Calculated properties

We ran HISS on stannite CCdTS and found that its theoretical energy of the lowest unoccupied state relative to the highest occupied state is 1.480 eV.
We ran OFR2 on a substitutional S impurity at the N site (S_N) (site 3 of 4) in Hf6ZrN7 [C2/m] (1 in 21) and found that its density of states within about 0.4 eV of the Fermi energy is 0.316 states/eV per atom.
We ran GGA-PBEsol on a substitutional Al impurity at the In site (Al_In) in Yb2InGe2 [P4/mbm] (1 in 6) (remark: doubtful: two programs disagree under PBEsol) and found that its substitution energy is 0.00 eV.
We ran HSE on a substitutional Ni impurity at the Al site (Ni_Al) in MoAl12 [Im-3] (2.08% Ni) and found that its density of states within about 0.4 eV of the Fermi energy is 0.330 states/eV per atom.
We ran HISS on the (10-10) surface of In2AlAs3 [P63mc] (7.3 Å film) and found that its E_vac − E_VBM is 5.59 eV.
When a neutral Hf-on-Pt antisite in HfPtNiZn [I-4m2] (32-atom cell, from the pure elements) is calculated with HSE (remark: doubtful: it includes the strain energy of another functional's geometry), the formation energy is 4.09 eV.
When a substitutional Hf impurity at the Ti site (Hf_Ti) in ZrTiMoCu [F-43m] (1 in 8) is calculated with r²SCAN, the lattice parameter a is 6.426 Å, the ⟨d_NN⟩ (dopant site, 8-fold coordination) is 2.821 Å and the volumetric strain based on volume per atom is 1.007 %.
We ran GGA-PBEsol on a neutral O-site vacancy (V_O) (next to 2 Hf and 1 Sn) in SrSnHf2O6 [R3] (30-atom cell, from the pure elements) and found that its formation energy is 5.41 eV.
When a neutral Mg vacancy (site 1 of 3) in Mg3Cd3S5Se [Pm] (24-atom cell, from the pure elements) is calculated with r²SCAN, the formation energy is 6.02 eV.
We ran HSE on a neutral Y-site vacancy (V_Y) (site 3 of 3) in LaY3O6 [R3] (70-atom cell) and found that its theoretical widest gap in the density of states around E_F is 3.586 eV, its theoretical energy of the lowest unoccupied state relative to the highest occupied state is 1.964 eV, its net spin magnetization integrated over the cell is 3 μ_B and its maximum local spin moment is 0.711 μ_B.
We ran mBEEF on a neutral K-site vacancy (V_K) (next to 2 F and 4 H) in K4H3F [I4/mmm] (32-atom cell) and found that its net spin magnetization integrated over the cell is 1 μ_B and its maximum local spin moment is 0.077 μ_B.
When ScCoH3 [Cmcm] is calculated with PBEsol+SOC, the density of states within about 0.2 eV of the Fermi energy is 0.240 states/eV per atom.
We ran HSE on a (010) slab of KCO2H [Cmcm] (10.2 Å film) and found that its theoretical lowest direct bandgap is 5.869 eV.
We ran DFT-LDA on a substitutional In impurity at the Sn site (In_Sn) (site 2 of 2) in Sn3Ge2Se10 [P-3m1] (1 in 9) (remark: doubtful: it includes the strain energy of another functional's geometry) and found that its substitution energy is 0.03 eV.
We ran GGA-PBEsol on Sn substituting for Ta (site 3 of 4) in Ta4Nb2VC7 [R3m] (25% Sn) and found that its density of states within about 0.4 eV of the Fermi energy is 0.303 states/eV per atom.
When a neutral vanadium-site vacancy (v_V) in Hf2Nb2VC5 [R-3m] (40-atom cell) is calculated with r2SCAN+SOC, the density of states within about 0.4 eV of the Fermi energy is 0.257 states/eV per atom.
We ran GGA-PBEsol on a (110) slab of MnFe4Al3 [P4/mmm] (9.9 Å film) (remark: doubtful) and found that its net magnetic moment μ is 0.66 μB per atom.
We ran r²SCAN on a (100) slab of Sc5AsTe5 [C2/m] (6.0 Å film) and found that its avg. NN distance r_NN is 2.774 Å, its film thickness (nucleus to nucleus) is 4.462 Å and its smallest interatomic separation is 2.616 Å.
When InGa3N2Sb2 [R3m] is calculated with GGA-PBEsol, the heat of formation is 0.18 eV atom⁻¹.
We ran GGA-PBEsol on the (110) surface of Hf3RuPd2 [P4/mmm] (6.8 Å film) and found that its vacuum work function is 4.10 eV.
We ran DFT-LDA on a (010) slab of PtAuAg2 [C2/m] (7.1 Å film) and found that its vacuum work function is 4.88 eV.
We ran PET-OMat-S (machine-learned potential) on Hf2Zr2TaNb3Sn4 [C2] and found that its K_0 is 125 GPa.
When a (001) slab of Pd6Cu2Ge [C2/m] (15.4 Å film) is calculated with r2SCAN+SOC, the density of states within about 0.2 eV of the Fermi energy is 0.483 states/eV per atom.
We ran PET-OMat-S+D3(BJ) (machine-learned potential) on TaTe4I [P-1] and found that its cell volume per atom is 30.8 Å³/atom.
When LaTiGe3 [P63/mmc] is calculated with r²SCAN, the density of states within about 0.4 eV of the Fermi energy is 0.290 states/eV per atom.
As measured, Cu2ZnGeS4 (I-4) has a band gap of 2.25 eV (single crystal, spectroscopic ellipsometry at room temperature). When kesterite Cu2ZnGeS4 [I-4] is calculated with DSH, the theoretical widest gap in the density of states around E_F is 2.394 eV and the theoretical energy of the lowest unoccupied state relative to the highest occupied state is 2.394 eV.
We ran WC on the (001) surface of Pd2AuCu2 [C2/m] (4.3 Å film) (remark: doubtful: it includes the strain energy of another functional's geometry) and found that its surface energy γ is 2.08 J m-2.
We ran r²SCAN on a (100) film of Ca4Sb2N (about 10 Å thick (on the ordered crystal's own axes), with Sr for the outermost Ca) and found that its density of states within about 0.2 eV of the Fermi energy is 0.878 states/eV per atom.
When Co substituting for Fe (site 2 of 2) in MnFe3Al4 [P4/mmm] (1 in 12) is calculated with BEEF-vdW (remark: doubtful: it includes the strain energy of another functional's geometry), the substitution energy is -0.64 eV.
When a (110) slab of Rh2PdZn3 [P4/mmm] (8.4 Å film) is calculated with r²SCAN, the surface energy γ is 1.76 J m-2.
We ran SOGGA on Co2ZrGe2 [Fmmm] and found that its density of states within about 0.4 eV of the Fermi energy is 0.697 states/eV per atom.
When a substitutional In impurity at the Ge site (In_Ge) in BaPdSiGe2 [I4mm] (1 in 10) is calculated with GGA-PBEsol, the density of states within about 0.4 eV of the Fermi energy is 0.354 states/eV per atom.